Calculated properties

[TM] YCoIn5 (space group P4/mmm), +2.4% uniaxial strain along [001]: R(589 nm) = 66.59 %, 589 nm refractive index = 3.508, absorption index k at 589 nm = 4.656, 193 nm refractive index = 0.664, absorption index k at 193 nm = 2.219
[MACE-MPA-0 (machine-learned potential)] Pd2Ti (space group I4/mmm, #139), +1.5% uniaxial strain along [100]: strain energy = -0.097 meV atom⁻¹, uniaxial stress (+ tensile, − compressive) = -0.130 GPa
[DFT (PBEsol)] AuAgEu2As2 (space group P-6m2, #187), +3% uniaxial strain along [1-100]: magnetic moment per atom = 2.33 μB/atom
[DFT (r2SCAN)] Al5NbW2 (space group I4/mmm, #139): E_form = -0.17 eV/atom
[DFT (PBEsol)] PtCoGeSi (space group Pmc21, #26): cell volume per atom = 13.7 Å^3/atom
[MACE-MPA-0 (machine-learned potential)] orthorhombic CaZrO3 (space group Pnma): E_form = -3.41 eV/atom; vs experiment: formation enthalpy -1776 kJ/mol, or -3.682 eV/atom (powder, 298.15 K, hydrofluoric acid solution calorimetry)
[optB88-vdW] Na2CsAsO4 (space group I-42m, #121): average electron effective mass = 0.44 m_0
[DFT (PBEsol)] MoCo2Al3 (space group P4/mmm): lowest ω_opt(Γ) (< 0 if imaginary) = 121.5 cm^-1